{"formula": "ZnTiWO6", "sg": "Cm", "case": "+1% uniaxial strain along [100]", "xc": "DFT-LDA", "volume [Å³ per atom]": 11.4}
{"formula": "monoclinic Al₃Ga₂NP₄", "sg": "Cm", "case": "biaxial ε∥ = -1%, (100) plane", "xc": "PET-OMAD-S (machine-learned potential)", "volume [Å³ per atom]": 17.7}
{"formula": "trigonal Al₃Ga₃PSb₅", "sg": "P3m1", "xc": "GGA-PBE", "volume [Å³ per atom]": 28.9}
{"formula": "orthorhombic Ti₂CaPbO₆", "sg": "Cmcm", "xc": "revPBE", "volume [Å³ per atom]": 12.2}
{"formula": "trigonal Zn₈S₇Te", "sg": "P3m1", "case": "uniaxial [112̄0] strain of +1.2%", "xc": "Stillinger-Weber (force field)", "volume [Å³ per atom]": 21.2}
{"formula": "cubic MoGe", "sg": "P2₁3", "case": "biaxial ε∥ = -1%, (001) plane", "xc": "MACE-MPA-0 (machine-learned potential)", "volume [Å³ per atom]": 15.5}
{"formula": "trigonal Cd₃Se₂Te", "sg": "P3m1", "xc": "bond-order (force field)", "volume [Å³ per atom]": 29.5}
{"formula": "trigonal Zn₂SSe", "sg": "P3m1", "case": "uniaxial [0001] strain of -2.25%", "xc": "GGA-PBEsol", "volume [Å³ per atom]": 20.6}
{"formula": "rhombohedral metallic silver (Ag)", "sg": "R3̄m", "xc": "SCC-DFTB (tight binding)", "volume [Å³ per atom]": 19.3, "expt.": "Ag (Fm-3m): volume = 17.05 Å³/atom (293 K, diffraction)"}
{"formula": "half-Heusler FeTaSb", "case": "uniaxial [110] strain of +1.5%", "xc": "GGA-PBE", "volume [Å³ per atom]": 17.7}
{"formula": "monoclinic Al₃GaN₄", "sg": "Pm", "xc": "GGA-PBEsol", "volume [Å³ per atom]": 10.7}
{"formula": "zinc-blende gallium monoarsenide", "case": "uniaxial [111] strain of -1%", "xc": "vdW-DF-cx", "volume [Å³ per atom]": 23.5, "expt.": "unstrained GaAs (F-43m): volume = 22.59 Å³/atom (diffraction)"}
{"formula": "monoclinic HfGeSi₂O₈", "sg": "P2/m", "xc": "GGA-PBEsol", "volume [Å³ per atom]": 9.4}
{"formula": "cubic Laves phase Au₂Na", "case": "external pressure of 2.5 GPa", "xc": "PET-MAD-S 1.6 (machine-learned potential)", "volume [Å³ per atom]": 19.7, "expt.": "Au2Na (Fd-3m) at ambient pressure: volume = 20.16 Å³/atom (diffraction)"}
{"formula": "L10 GaTi", "case": "uniaxial [001] strain of -1.2%", "xc": "r2SCAN meta-GGA", "volume [Å³ per atom]": 15.4}
{"formula": "monoclinic tetraphosphorus pentasulfide (P₄S₅)", "sg": "P2₁/m", "case": "uniaxial [001] strain of +1.5%", "xc": "rev-vdW-DF2", "volume [Å³ per atom]": 22.6, "expt.": "unstrained P4S5 (P21/m): volume = 23.20 Å³/atom (diffraction)"}
{"formula": "Cu", "sg": "Fm-3m", "case": "+2% uniaxial strain along [111]", "xc": "PBE+rVV10L", "volume [Å³ per atom]": 11.9, "expt.": "unstrained Cu (Fm-3m): volume = 11.81 Å³/atom (diffraction)"}
{"formula": "monoclinic V₄GeSn₃", "sg": "P2/m", "xc": "GGA-PBEsol", "volume [Å³ per atom]": 19.0}
{"formula": "monoclinic oxovanadium(V) phosphate (VPO₅)", "sg": "C2/m", "xc": "PET-OMat-S+D3(BJ) (machine-learned potential)", "volume [Å³ per atom]": 11.9, "expt.": "VPO5 (Pnma): volume = 11.87 Å³/atom (diffraction)"}
{"formula": "zircon-type LuVO4", "sg": "I41/amd", "xc": "r2SCAN meta-GGA", "volume [Å³ per atom]": 12.7, "expt.": "volume = 12.80 Å³/atom (298 K, diffraction)"}
{"formula": "hexagonal WHfN₂", "sg": "P6̄m2", "case": "uniaxial [11̄00] strain of +1.5%", "xc": "r2SCAN meta-GGA", "volume [Å³ per atom]": 11.1}
{"formula": "Ta2VC3", "sg": "I4/mmm", "xc": "PET-OMat-S (machine-learned potential)", "volume [Å³ per atom]": 10.6}
{"formula": "cubic InAl₃As₄", "sg": "P4̄3m", "xc": "PBE+D3", "volume [Å³ per atom]": 24.4}
{"formula": "tetragonal PbSi₂C₃", "sg": "I4̄m2", "xc": "GGA-PBE", "volume [Å³ per atom]": 12.8}
{"formula": "tetragonal Ti₂PbBaO₆", "sg": "P4/mmm", "xc": "r2SCAN meta-GGA", "volume [Å³ per atom]": 12.5}
{"formula": "paraelectric lithium metatantalate", "xc": "GGA-PBEsol", "volume [Å³ per atom]": 10.6, "expt.": "LiTaO3 (R3c): volume = 10.56 Å³/atom (diffraction)"}
{"formula": "tetragonal WTiO₅", "sg": "I4mm", "xc": "SCAN", "volume [Å³ per atom]": 17.3}
{"formula": "trigonal Al₂Co₉Ni", "sg": "P3̄m1", "case": "external pressure of 2.5 GPa", "xc": "GGA-PBEsol", "volume [Å³ per atom]": 10.7}
{"formula": "GeSi3O8", "sg": "C2", "case": "-1.5% biaxial strain in the (001) plane", "xc": "GGA-PBE", "volume [Å³ per atom]": 14.9}
{"formula": "tetragonal HgCdS₂", "sg": "P4̄m2", "xc": "GGA-PBEsol", "volume [Å³ per atom]": 25.1}
{"formula": "hexagonal NbTi₆Sc", "sg": "P6̄m2", "xc": "GGA-PBEsol", "volume [Å³ per atom]": 17.5}
{"formula": "tetragonal AlSc₄YN₆", "sg": "P4mm", "case": "biaxial ε∥ = +2%, (001) plane", "xc": "GGA-PBEsol", "volume [Å³ per atom]": 11.7}